Q: What does r²SCAN give for SrCu2S2 in P-3m1?
A: The bulk modulus is 77 GPa.

Q: What does r²SCAN+rVV10 give for the (103) face of MgGeAs$_2$ (magnesium germanium arsenide) in I$\bar{4}$2d?
A: The surface energy is 0.9 J/m2.

Q: What does r²SCAN give for ThIr2 in Fd-3m?
A: The formation energy is -0.9 eV/atom.
In the lab, it shows a formation enthalpy of -234 kJ/mol (give or take 0.035, by high-temperature direct synthesis calorimetry).

Task: estimate the PBEsol against the same structure relaxed again result for CsCl-type GaIr in Pm$\bar{3}$m (compare: structure).
Answer: energy in PBEsol above the lower structure in its try's report 6 meV per atom